Compound	Symmetry	Method	Result	experiment
O4 P1 Sb1	P21/m, #11	r²SCAN with independent particles and G0W0's gap	ion-clamped dielectric constant within the independent-particle approximation (IPA) 3.10	-
MgZrNi2Bi2	P-4m2	r²SCAN+rVV10	magnetic moment per atom 0.00 μ_B/atom	-
C3 N6 Sc2	C2/m, #12	r²SCAN+D4	theoretical VBM–CBM gap 3.10 eV	-
Bi2O2(C4O4)	C2/m	r²SCAN+rVV10	min. optical phonon freq. 47 cm-1; highest Γ-point phonon frequency including LO–TO splitting 1813 cm-1; total bandwidth of hyperbolic dispersion 485 cm-1; frequency of the softest polar mode 67 cm-1	-
Ca2 Cd1 P2	Cmc21, #36	GW (G0W0 from r²SCAN)	theoretical VBM–CBM gap 2.31 eV	optical gap = 1.98 eV (at an unstated temperature, by optical measurements)
Ac1 Ba2 O6 Sb1	R-3, #148	r²SCAN+rVV10	magnetic moment per atom 0.00 μ_B/atom	-
AuI2Cl	P-421m	HSE06	theoretical direct band gap 1.40 eV	-
Ca2 Sb2 Sr1	P-3m1, #164	r²SCAN+rVV10	formation energy per atom -1.24 eV per atom	-
Al1 Br2 Ge1 I4	I-42m, #121	r²SCAN+rVV10	crystal density 2.71 g/cm^3; ΔE vs. competing phases 278 meV atom⁻¹; cohesive energy (E_coh) 2.48 eV per atom	-
Co1 In5 Th1	P4/mmm, #123	r2SCAN	crystal density 8.82 g/cm^3; ΔE vs. competing phases 12 meV atom⁻¹; cohesive energy (E_coh) 3.49 eV per atom; DOS at the Fermi level 0.57 per eV per atom	-
Ba1 In2 La1	Cmmm, #65	anisotropic Eliashberg theory in PBEsol	critical temperature within the anisotropic Migdal–Eliashberg formalism 1.2 K	-
3R-CuGaO2	-	DD-r²SCANH with spin-orbit coupling	theoretical VBM–CBM gap 2.86 eV	band gap = 2.55 eV (powder, optical absorption)